Simulation summary

According to PET-OMAD-S+D3(BJ) (machine-learned potential), YSc2Ga2N5 in Imm2 (-1.6% uniaxial strain along [001]) has a volume of 10.9 Å³ per atom.

At the r2SCAN+rVV10 level, AsVSe₄ in P6̄m2 shows a density of states within about 0.2 eV of the Fermi level of 0.219 states/eV per atom, a spin polarisation near the Fermi level of 1.58 % and a largest spin moment on one atom of 1.139 μB.

According to PET-OMat-S+D3(BJ) (machine-learned potential), SnS₂ in Fd3̄m (-0.8% uniaxial strain along [111]) has a volume of 22.9 Å³ per atom.

As measured, unstrained Ag2O (Pn-3m) has a volume of 17.50 Å³/atom (diffraction). According to MACE-MPA-0+D3(BJ) (machine-learned potential), cuprite-type Ag₂O (+1.6% biaxial strain in the (001) plane) has a volume of 18.1 Å³ per atom.

According to r²SCAN, Cr3Si-type Nb₃Si (remark: doubtful) has a density of states at the Fermi level of 1.215 states/eV per atom.

According to LDA, InGaSe2 in P63mc (remark: doubtful: the gap is so narrow that the bands may be inverted) has a mean electron mass of 0.06 electron masses.

According to SevenNet-l3i5 (machine-learned potential), HfMoCN in P4/mmm has a lowest optical phonon at the zone centre (negative if imaginary) of -166.5 cm⁻¹.

As measured, unstrained NiTi (P21/m) has a volume of 13.64 Å³/atom (diffraction). According to GGA-PBEsol, NiTi in P4/nmm (+1% biaxial strain in the (001) plane) has a volume of 13.3 Å³ per atom.